Calculated properties

Within DFT-PBE, zinc-blende InSb in F-43m is found to have a unit-cell parameter a of 6.637 Å, a density of 5.374 g cm⁻³, a mean nearest-neighbor separation of 2.874 Å and an average distance between In and its 4 nearest neighbours of 2.874 Å. In the lab, it shows a = 6.479 Å (298 K) and a density of 5.8 g/cm³. An ultrathin sheet of 3R-MoSe2 (1 layer) was studied in PBE+D2, where its E_vac − E_CBM equals 3.78 eV. Within PET-OMat-S (machine-learned potential), a neutral Sn-on-Si antisite (site 3 of 4) in SnSi4C3Ge2 in Cm (30-atom cell, from the pure elements) is found to have a formation enthalpy of 0.09 eV. Within revPBE, the (100) surface plane of Cr-Ni compound CrNi3 in I4/mmm (5.2 Å film) (remark: not the ground state) is found to have a net magnetic moment μ of 0.48 μ_B/atom. Within DFT (r2SCAN), LiAsSe2(110) in C2/m (10.8 Å film) (remark: doubtful: the cells may differ in a second way, such as a distortion that only some of them made, so their differences needn't come from the stated change) is found to have a calculated minimum direct band gap of 1.181 eV. In the lab, bulk LiAsSe2 (Cc) shows a band gap of 1.06 eV (powder). Within DFT (r2SCAN), the (11-20) surface plane of indium aluminum zinc oxide InAlZnO4 in R3m (4.9 Å film) is found to have a γ_surf of 1.41 J/m2. Within GFN1-xTB (tight binding), Ti8C3N in C222 is found to have a cell volume per atom of 12.6 A^3/atom. Within PW91, a neutral Al-on-Ga antisite defect (AlGa) in aluminum gallium oxide AlGaO3 in R3c (40-atom cell) is found to have a calculated widest gap in the density of states around EF of 4.134 eV and a calculated ε(lowest unoccupied) − ε(highest occupied) of 4.134 eV. In experiments on AlGaO3 (alloy, R-3c), the band gap is 6.45 eV (film, XPS energy-loss onset). An ultrathin sheet of 2H-GaS (2 layers) was studied in revPBE+D3(BJ), where its valence band maximum below the vacuum level equals 5.85 eV. As measured, GaS (P63/mmc) has an ionisation energy of 6.5 eV (ultraviolet photoemission in ultrahigh vacuum). Within r2SCAN+rVV10, a neutral C vacancy defect (VC) in YLuB4C4 in P4/m (40-atom cell) is found to have an electronic DOS in a window of about ±0.4 eV centered on the Fermi energy of 0.168 states/eV per atom. A neutral Si vacancy (site 3 of 3) in Sn2Ge3Si3 in P1 (32-atom cell, from the pure elements) was studied in PET-OMat-S (machine-learned potential), where its formation enthalpy equals 1.66 eV. Within r2SCAN+rVV10, ordered Mg0.8Zn0.2O(100) in C2/m (17.2 Å film) is found to have a calculated bandgap of 0.57 eV.